Computed values

We ran r2SCAN on GaAlP2 (space group I-42d) and found that its static dielectric constant ε_0 is 10.4.
We ran PBEsol on ZnCdSSe (space group Cm) (remark: doubtful) and found that its static dielectric constant ε_0 is 10.0.
When Ga3BP4 (space group R3m) (ε_[0001] = -1%, uniaxial) is calculated with PBEsol (remark: doubtful), the static dielectric constant ε_0 is 12.1.
When Au2HPS4 (space group P1) ((001) in-plane biaxial strain of +2%) is calculated with PBEsol, the static dielectric constant ε_0 is 7.2.
When kesterite Ag2ZnGeS4 (space group I-4) is calculated with r2SCAN, the static dielectric constant ε_0 is 9.2.
When NaBeP (space group P4/nmm) is calculated with PBEsol, the static dielectric constant ε_0 is 12.6.
We ran r2SCAN on Li3VS2Se2 (space group Cmm2) and found that its static dielectric constant ε_0 is 4.2.
We ran PBEsol on barium zincate (BaZnO2) (space group P3121) (-3.6% uniaxial deformation along [0001], cell otherwise fixed) and found that its static dielectric constant ε_0 is 13.2.
We ran r2SCAN on cesium orthoborate (Cs3BO3) (space group P63/m) and found that its static dielectric constant ε_0 is 5.4.
When chalcopyrite ZnGeP2 (space group I-42d) (-0.5% biaxial strain in the (110) plane) is calculated with r2SCAN, the static dielectric constant ε_0 is 12.1. In the lab, unstrained ZnGeP2 (chalcopyrite, I-42d) shows a static permittivity of 11.48.
When BeZn3S2Se2 (space group Cmm2) ((001) in-plane biaxial strain of +0.5%) is calculated with r2SCAN, the static dielectric constant ε_0 is 8.8.
We ran PBEsol on CsKAuAs (space group P21/m) (under 2 GPa) (remark: doubtful) and found that its static dielectric constant ε_0 is 12.3.
We ran r2SCAN on α-Zn2V2O7 (space group C2/c) (-0.5% uniaxial strain along [001]) and found that its static dielectric constant ε_0 is 9.4. When unstrained Zn2V2O7 (C2/c) is measured, the static permittivity is 9.67 (polycrystal, microwave dielectric measurement).
When TaSbO5 (space group P4/n) is calculated with r²SCAN+D3(BJ)-ATM, the static dielectric constant ε_0 is 19.3.
We ran LDA on zinc-blende magnesium selenide and found that its static dielectric constant ε_0 is 7.2.
When Cs2LiSb (space group F-43m) is calculated with PBEsol (remark: doubtful), the static dielectric constant ε_0 is 19.3.
We ran PBEsol on Sr2Lu2Cu2Se3S3 (space group Cm) (ε_[010] = -1.5%, uniaxial) (remark: doubtful) and found that its static dielectric constant ε_0 is 15.6.
We ran r2SCAN on RaPbSO6 (space group P312) and found that its static dielectric constant ε_0 is 15.2.
When MgZn4Se3Te2 (space group Cm) ((001) in-plane biaxial strain of +1%) is calculated with PBEsol (remark: doubtful), the static dielectric constant ε_0 is 10.4.
When Ag4Au2TaNbSe4S4 (space group Pmm2) is calculated with PBEsol, the static dielectric constant ε_0 is 6.6.
When MgAl2GeN4 (space group I-4) is calculated with PBEsol, the static dielectric constant ε_0 is 8.8.
When NaMg2AlS4 (space group I-42m) is calculated with r²SCAN+D4, the static dielectric constant ε_0 is 6.3.
When Lu2OSeF2 (space group R-3m) is calculated with PBEsol, the static dielectric constant ε_0 is 15.6.
When Cu4Zn2Si2SeS7 (space group Pm) is calculated with PBEsol (remark: doubtful), the static dielectric constant ε_0 is 9.9.
When ordered MgS0.8Se0.2 (space group R3m) is calculated with PBEsol, the static dielectric constant ε_0 is 6.8.
When Ag3ScCl6 (space group R-3) is calculated with r²SCAN+D3(BJ)-ATM, the static dielectric constant ε_0 is 10.9.
When ordered Si0.5Ge0.5N (space group Pmn21) is calculated with r²SCAN+D3(BJ), the static dielectric constant ε_0 is 8.7.
When Rb2CdF4 (space group I4/mmm) ((001) in-plane biaxial strain of +0.8%) is calculated with r2SCAN, the static dielectric constant ε_0 is 11.9.
We ran PBEsol on germania (GeO2) (space group Ima2) (ε_[100] = +1%, uniaxial) and found that its static dielectric constant ε_0 is 4.5. Measurements on unstrained GeO2 (P42/mnm) find a static permittivity of 14.5 (single crystal, in the basal plane, infrared reflectance).
We ran r2SCAN on LiAgIn2S4 (space group I-4) and found that its static dielectric constant ε_0 is 8.4.
When Na2BeGeSe3S (space group P1) ((001) in-plane biaxial strain of -1.5%) is calculated with PBEsol, the static dielectric constant ε_0 is 10.4.
We ran PBEsol on SrMgAsCl (space group R3m) and found that its static dielectric constant ε_0 is 11.7.